DFT results

RPBE run on CaSO4 (F-43m), +2% uniaxial strain along [111], other dimensions held (remark: without LO-TO splitting) finished: ω_max(Γ) = 1044 1/cm [measured: unstrained CaSO4 (Cmcm): highest zone-centre phonon = 1160 cm⁻¹ (Raman)]
DFT-LDA run on GaP (remark: without LO-TO splitting) finished: ω_max(Γ) = 364 1/cm [measured: highest zone-centre phonon = 365 cm⁻¹ (zincblende, quoted experimental phonon frequency)]
DFT (PBEsol) run on RbKS3 (Cmc21), +1.5% uniaxial strain along [001] (remark: without LO-TO splitting) finished: ω_max(Γ) = 457 1/cm
DFT (PBEsol) run on Cd2ZnSeTe2 (P3m1) (remark: without LO-TO splitting) finished: ω_max(Γ) = 190 1/cm
r2SCAN meta-GGA run on 2H-CuGaO2 (remark: without LO-TO splitting) finished: ω_max(Γ) = 767 1/cm [measured: CuGaO2 (rhombohedral delafossite, R-3m): highest zone-centre phonon = 729 cm⁻¹ (Raman spectroscopy)]
DFT-LDA run on rock-salt PbTe (Fm-3m), +2.4% uniaxial strain along [001] (remark: without LO-TO splitting) finished: ω_max(Γ) = 47 1/cm [measured: unstrained PbTe (rocksalt, Fm-3m): highest zone-centre phonon = 25.81 cm⁻¹ (single crystal, 100 K, inelastic neutron scattering)]
MACE-MPA-0 (machine-learned potential) run on RuAl2 (I4/mmm), external pressure of 12 GPa (remark: without LO-TO splitting) finished: ω_max(Γ) = 470 1/cm
DFT (PBEsol) run on ThTc2Si2 (I4/mmm) (remark: without LO-TO splitting) finished: ω_max(Γ) = 384 1/cm
DFT (PBEsol) run on Si2N2O (Cmc21), +2% biaxial strain in the (001) plane (remark: without LO-TO splitting) finished: ω_max(Γ) = 1020 1/cm
DFT (PBE) run on A7 Sb (remark: without LO-TO splitting) finished: ω_max(Γ) = 146 1/cm [measured: highest zone-centre phonon = 150.8 cm⁻¹ (single crystal, 290 K, femtosecond pump-probe reflectivity)]
DFT-LDA run on In2PAs (P-4m2), +2% (100) biaxial strain, out-of-plane dimension fixed (remark: without LO-TO splitting) finished: ω_max(Γ) = 287 1/cm
DFT (PBE) run on hexagonal La2O3 (P-3m1), uniaxial [0001] strain of -1% (remark: without LO-TO splitting) finished: ω_max(Γ) = 429 1/cm [measured: unstrained La2O3 (P-3m1): highest zone-centre phonon = 408 cm⁻¹ (single crystal, Raman spectroscopy)]